Calculated properties

* InS (indium monosulfide) (Pnnm), P21/c symmetry prior to optimization: DFT (r2SCAN) volume 24.9 Å^3/atom; vs experiment: volume = 23.29 Å³/atom (diffraction)
* ordered AlP0.5As0.5 (R3m), ε_biax = +1.5% in the (0001) plane: GFN1-xTB (tight binding) strain energy 4.214 meV/atom, avg. in-plane stress (+ = tension) 2.046 GPa
* SiRu (R-3m): DFT (PBEsol) volume 12.9 Å^3/atom
* Sn5Cu3O8 (P4mm), ε_biax = -1.5% in the (001) plane: rev-vdW-DF2 lattice constant a 3.777 Å, lattice constant c 18.25 Å, ρ_calc 5.817 g/cm3, average nearest-neighbor distance 2.102 Å, shortest O–neighbor distance in the first coordination shell 1.930 Å, longest O bond length in the first coordination shell 2.245 Å
* B2 CoAl (Pm-3m): revPBE DOS near EF (about ±0.2 eV) 0.463 states/eV per atom, Fermi-surface average of vF 3.003 10⁵ m/s
* ordered Sr0.5Ca0.5RuO3 (I-42m): DFT (LDA) DOS near EF (about ±0.2 eV) 0.715 states/eV per atom, spin polarisation of the electronic states near the Fermi level -16.44 %, highest spin magnetic moment among all atomic sites 0.959 Bohr magnetons
* ordered In0.5Al0.5As (Pmn2_1), lattice parameters set to GaAlAs2 values: HSE06@PBE computed band-gap energy 1.63 eV
* L11 CoPt (R-3m): DFT (r2SCAN) magnetization M 1.11 μB/atom; vs experiment: CoPt (L1_0, P4/mmm): saturation moment per atom = 0.95 μB (sample only partially ordered, neutron diffraction)
* Zr5Al2C3 (R-3m), -3% biaxial strain in the (0001) plane: SevenNet-l3i5 (machine-learned potential) volume 16.1 Å^3/atom
* ordered ScIn0.5Ga0.5S3 (R3): DFT (PBEsol) formation energy -1.21 eV per atom
* wurtzite InP (P63mc): LAK bulk elastic modulus 66 GPa; vs experiment: InP (zincblende, F-43m): bulk modulus = 71.1 GPa (300 K, derived from measured elastic constants, ultrasonic wave velocity)
* NbZrO4 (P4/mmm): DFT (PBEsol) volume 10.5 Å^3/atom